DFT results

With LDA, we obtain for KO3Br (space group R3m, #160) a hole effective mass (harmonic mean over directions) of 1.044 m₀. Calculations on NaHg2 (space group P6/mmm, #191) with WC yield a density of states within about 0.2 eV of the Fermi energy of 0.313 states/eV per atom and a Fermi-surface average of v_F of 9.971 10⁵ m/s. Measurements on TiO2 (anatase, I41/amd) at ambient pressure find a smallest direct gap of 3.5 eV. With r²SCAN, we obtain for anatase TiO2 (space group I41/amd) (at 4.5 GPa) a calculated minimum direct band gap of 2.882 eV. With PET-OMat-S (machine-learned potential), we obtain for TiW2 (space group I4/mmm) a B_0 of 206 GPa. Calculations on ScAl2GaN4 (space group R-3m, #166) with PBEsol yield a CBM effective mass of 0.46 m₀. Calculations on WMo2 (space group I4/mmm) (on the lattice of TiMo2) with PBEsol+SOC yield a density of states within about 0.2 eV of the Fermi energy of 0.559 states/eV per atom and a Fermi-surface average of v_F of 7.182 10⁵ m/s. With PBEsol, we obtain for Ti2VCN2 (space group I4/mmm) an E_form of -1.44 eV per atom. With PBEsol, we obtain for alpha-anhydrous beryllium sulfate ((001) biaxial strain, ε = +1%) a stiffness matrix element C33 of 87.52 GPa, a stiffness matrix element C44 of 32.34 GPa, an E(ε) − E(0) of 0.152 meV atom⁻¹, an average in-plane normal stress (+ tensile, − compressive) of 0.447 GPa, a ν_H of 0.111 and a polycrystalline longitudinal elastic wave velocity v_l of 5.531 km s⁻¹. With PBEsol, we obtain for NiCuSn (space group I4mm, #107) (at the lattice parameters of NiCuAl) a density of states within about 0.2 eV of the Fermi energy of 0.326 states/eV per atom, a Fermi-surface average of v_F of 7.191 10⁵ m/s, a Drude plasma energy ħω_p averaged over directions of 6.566 eV, an ab-plane unscreened plasma frequency of 6.993 eV, a Drude plasma energy ħω_p along the c axis of 5.617 eV and an orientation-averaged ρλ product of 9.214 10⁻¹⁶ Ω m². With PBEsol, we obtain for RbLiSe (space group P4/nmm, #129) (at the lattice parameters of RbLiS) a hole effective mass (harmonic mean over directions) of 0.787 m₀. Experiment gives unstrained NbC (Fm-3m) a volume of 11.16 Å³/atom (diffraction). With MEAM (force field), we obtain for rocksalt columbium carbide (space group Fm-3m, #225) ((111) biaxial strain, ε = -0.8%) a volume per atom of 11.7 Å3/atom. With B3LYP, we obtain for BeZn2S3 (space group P3m1, #156) a calculated minimum direct band gap of 4.511 eV. With MEAM (force field), we obtain for 6H-carborundum (space group P63mc, #186) (+2.4% biaxial strain parallel to (11-20), zero out-of-plane strain) an E(ε) − E(0) of 19.85 meV atom⁻¹ and an average in-plane normal stress (+ tensile, − compressive) of 12.20 GPa. In experiments on BP (F-43m), the band gap is 2.1 eV (indirect). With PBE, we obtain for zincblende boron monophosphide a calculated band gap of 1.32 eV. Calculations on AlB2-type magnesium diboride (space group P6/mmm, #191) with r²SCAN yield a density of states within about 0.4 eV of the Fermi energy of 0.217 states/eV per atom. Calculations on T2-MgAl2C2 (under an applied pressure of 8 GPa) with HSE06@PBE yield a calculated band gap of 2.53 eV.